Simulation summary

V$_{3}$CsTe$_{2}$O$_{12}$ (#173), temperature: 300 / Boltzmann equation in PET-MAD, on a structure that the potential relaxed and DFT didn't / share of the lattice thermal conductivity that is tunnelling between modes at 300 K by the Boltzmann equation in a learned potential 15.70 % / share of the heat-carrying phonons' scattering that is by four-phonon collisions at 300 K by the Boltzmann equation in a learned potential 3.3 % / free path beyond which half of the heat is carried at 300 K by the Boltzmann equation in a learned potential 24.3 nm / lattice thermal conductivity along a at 300 K by the Boltzmann equation in a learned potential 1.74 W/(m K) / lattice thermal conductivity along b at 300 K by the Boltzmann equation in a learned potential 1.74 W/(m K) / lattice thermal conductivity along c at 300 K by the Boltzmann equation in a learned potential 1.65 W/(m K)
quadruple perovskite Ti$_{4}$Hg$_{3}$PbO$_{12}$ (#204) / r²SCAN / density 8.57 g/cm³ / energy above competing phases 59 meV/atom / cohesive energy 5.04 eV/atom
AlBO$_{3}$ (#15) / r²SCAN (remark: without LO-TO splitting) / highest zone-center phonon frequency 1454 cm-1
BaSr2Be4Si4B4O21 (Pmn21) / HSE06 / calculated least direct gap 8.30 eV
SnIn$_{2}$ZnP$_{4}$ (#111) / r²SCAN / shear modulus 38 GPa / Young's modulus 97 GPa
FeTi$_{4}$Sb$_{2}$ (#140) / r²SCAN / ratio of the second-greatest to the greatest of the three principal plasma energies 0.42 / share of sunlight that a flat surface absorbs 46 % / transmittance of daylight through a film 10 nm thick 21 % / plasmonic quality −ε1/ε2 at 555 nm 0.00 / reflectance at 555 nm 53 % / contrast of the reflectance between polarisations at 555 nm 5 points
ScLuTe$_{2}$ (#164) / r²SCAN / formation energy -1.3 eV/atom
PdV4O9 (P4/n) / r2SCAN+U / formation energy -2.0 eV/atom
Na$_{9}$Be$_{3}$B$_{11}$O$_{24}$ (#146) / r2SCAN, of the electrons alone, at long wavelengths / birefringence 0.006 / refractive index 1.503
HfGeBr$_{6}$ (#146) / HSE06 / calculated least direct gap 3.74 eV
AlMg$_{2}$SbN$_{4}$ (#82) / r²SCAN / net magnetic moment 0.0 μB/atom
LaMo6S8 (R-3) / r²SCAN / shear modulus 46 GPa / Young's modulus 117 GPa
CsScP2Se6 (P312), gap: G0W0 / the Bethe-Salpeter equation (on r2SCAN's bands, from G0W0's gap) / calculated photon energy of the first bright exciton (counted from G0W0's gap) 3.26 eV
AlHgAsTe (#25) / r2SCANh / volume 28 Å³/atom
Ni$_{2}$FeMnB$_{4}$ (#6), (101)-oriented surface / r²SCAN / surface energy 2.2 J/m2
Sn$_{3}$Cd$_{2}$O$_{8}$ (#12), temperature: 300, mass of: Cd, mass: 300.0 / Boltzmann equation in PET-MAD, on a structure that the potential relaxed and DFT didn't, with Cd's mass set to 300 / mean lattice thermal conductivity at 300 K by the Boltzmann equation in a learned potential, with one element's mass changed 5.67 W/(m K) / lattice thermal conductivity in its best direction at 300 K by the Boltzmann equation in a learned potential, with one element's mass changed 7.41 W/(m K) / lattice thermal conductivity in its worst direction at 300 K by the Boltzmann equation in a learned potential, with one element's mass changed 3.92 W/(m K) / ratio of the best direction's lattice thermal conductivity to the worst's at 300 K by the Boltzmann equation in a learned potential, with one element's mass changed 1.89 / mean lattice thermal conductivity with one isotope of each element at 300 K by the Boltzmann equation in a learned potential, with one element's mass changed 5.82 W/(m K) / mean width of the phonons, as a share of their frequency, at 300 K by the Boltzmann equation in a learned potential, with one element's mass changed 1.63 %
AlTe (#160), carriers: electrons / PBEsol, with HSE06's band energies / electron mobility from full matrix elements, along the best axis 180 cm²/(V s) / electron mobility in the basal plane, where the crystal is tetragonal, trigonal or hexagonal 180 cm²/(V s) / weighted electron mobility, the mobility times the density-of-states mass to the power 3/2 210 cm²/(V s) / momentum relaxation time of electrons 38 fs / size of the Seebeck coefficient with 10¹⁸ electrons per cm³, by that model 460 μV/K / electrons' density-of-states mass on HSE06's bands 1.14 mₑ
CrBe$_{15}$O$_{16}$ (#115) / r2SCAN+U / largest atomic moment 2.73 μB / magnetisation 0.00 T / lead of parallel spins over the best other order -514 meV per magnetic atom
MoInSe$_{2}$ (#194) / PBEsol / net magnetic moment 0.0 μB/atom
YB2C4 (Cmmm), (001) surface / r²SCAN / work function 2.5 eV
Bi$_{3}$SnSb$_{6}$ (#160) / PBEsol / resistivity at 300 K of a square wire 8 nm wide 48.3 μΩ cm
Ta$_{2}$NdO$_{6}$ (#51) / r²SCAN (remark: 4f moments left out; the magnetic order is undecided) / largest atomic moment 0.09 μB / magnetisation 0.05 T / size of the spin polarisation at Fermi level 44 % / lead of parallel spins over the best other order 2 meV per magnetic atom
AlMgBi$_{2}$La$_{2}$Sr$_{5}$O$_{9}$ (#65) / r²SCAN / bulk modulus 62 GPa
Al$_{4}$CuSc (#123) / r²SCAN / volume 16 Å³/atom
Pd$_{4}$Li$_{2}$As (#123) / r²SCAN / phonon-limited resistivity at 300 K along the best direction in r2SCAN 27.65 μΩ cm / ratio of the highest to the lowest resistivity by direction in r2SCAN 1.01 / phonon-limited resistivity at 77 K by Ziman's formula in r2SCAN 5.39 μΩ cm / rise of the phonon-limited resistivity with temperature at 300 K in r2SCAN 0.353 % per K / Drude lifetime of the electrons at 300 K in r2SCAN 8.3 fs / plasma energy in r2SCAN 4.60 eV
MgHgAuAlO4 (P2/m) / HSE06 / calculated band gap 1.7 eV
Bi$_{3}$In$_{4}$ (#11) / r2SCAN+rVV10 / formation energy 0.0 eV/atom
MgPdO3 (R-3) / r2SCAN+rVV10 / net magnetic moment 0.0 μB/atom
Pd$_{4}$Mn (#87) / r²SCAN / density 10.69 g/cm³ / energy above competing phases 9 meV/atom / cohesive energy 4.22 eV/atom / states at Fermi level 0.97 per eV per atom
Al$_{5}$Co$_{6}$Ge (#65) / r²SCAN / formation energy -0.5 eV/atom
2H-WSe2 (P63/mmc) / optB86b-vdW / volume 21 Å³/atom; vs measured: volume 20.15 Å³/atom (diffraction)
HfSnO4 (Cmmm), temperature: 300 / Boltzmann equation in PET-MAD, on a structure that the potential relaxed and DFT didn't / share of the lattice thermal conductivity that is tunnelling between modes at 300 K by the Boltzmann equation in a learned potential 0.68 % / share of the heat-carrying phonons' scattering that is by four-phonon collisions at 300 K by the Boltzmann equation in a learned potential 3.5 % / free path beyond which half of the heat is carried at 300 K by the Boltzmann equation in a learned potential 69.2 nm / lattice thermal conductivity along a at 300 K by the Boltzmann equation in a learned potential 24.72 W/(m K) / lattice thermal conductivity along b at 300 K by the Boltzmann equation in a learned potential 26.64 W/(m K) / lattice thermal conductivity along c at 300 K by the Boltzmann equation in a learned potential 44.88 W/(m K)